{"formula": "Ca3MgZn2N2Bi2", "sg": "Pm, no. 6", "xc": "PET-OMat-S (machine-learned potential)", "remark": "doubtful: it relaxed to a cell whose proportions differ from the given one's by over 8%", "cell volume per atom [Å^3/atom]": 22.0}
{"formula": "Ti8C2N3", "sg": "C2/m, no. 12", "case": "at 3 GPa", "xc": "CHGNet 0.3.0 (machine-learned potential)", "cell volume per atom [Å^3/atom]": 11.7}
{"formula": "Na3ScF6 (sodium hexafluoroscandate)", "sg": "Fm-3m, no. 225", "experiment": "Na3ScF6 (P21/c): volume = 13.20 Å³/atom (diffraction)", "xc": "WC", "cell volume per atom [Å^3/atom]": 14.5}
{"formula": "CuCa2Ge2", "sg": "C2/m, no. 12", "case": "+0.5% uniaxial strain along [100]", "xc": "r²SCAN", "cell volume per atom [Å^3/atom]": 21.3}
{"formula": "36H-silicon carbide", "sg": "P3m1, no. 156", "experiment": "volume = 10.33 Å³/atom (diffraction)", "xc": "MEAM (force field)", "cell volume per atom [Å^3/atom]": 10.4}
{"formula": "Ta5PbGe6", "sg": "Cmmm, no. 65", "xc": "GGA-PBEsol", "cell volume per atom [Å^3/atom]": 18.6}
{"formula": "Al3Ga5Te3Se5", "sg": "P3m1, no. 156", "case": "at 1 GPa", "xc": "HSE06+D3", "cell volume per atom [Å^3/atom]": 26.2}
{"formula": "CuMo2Nb3", "sg": "P4/mmm, no. 123", "xc": "r2SCAN-L", "cell volume per atom [Å^3/atom]": 16.3}
{"formula": "BaZnGa2Al", "sg": "I-4m2", "xc": "GGA-PBEsol", "cell volume per atom [Å^3/atom]": 21.4}
{"formula": "C7H7NO3S", "sg": "P-1, no. 2", "experiment": "volume = 10.10 Å³/atom (120 K, diffraction)", "xc": "HSE06+D3", "cell volume per atom [Å^3/atom]": 10.1}
{"formula": "AlCd4Hf5", "sg": "P4/mmm, no. 123", "xc": "HISS", "cell volume per atom [Å^3/atom]": 20.6}
{"formula": "Al3NiRu2U3", "sg": "P-62m, no. 189", "xc": "GGA-PBEsol", "cell volume per atom [Å^3/atom]": 17.3}
{"formula": "InNi4La2Si3", "sg": "P-4m2, no. 115", "xc": "SevenNet-l3i5 (machine-learned potential)", "cell volume per atom [Å^3/atom]": 17.1}
{"formula": "Ni4Hf3", "sg": "I4/mmm, no. 139", "xc": "r2SCAN+rVV10", "cell volume per atom [Å^3/atom]": 14.9}
{"formula": "Al4RhLaSi2", "sg": "P4/mmm, no. 123", "xc": "r2SCAN+SOC", "cell volume per atom [Å^3/atom]": 18.1}
{"formula": "GaAlAu10Sr2", "sg": "P-4m2, no. 115", "case": "-1% uniaxial strain along [001]", "xc": "r²SCAN", "cell volume per atom [Å^3/atom]": 19.7}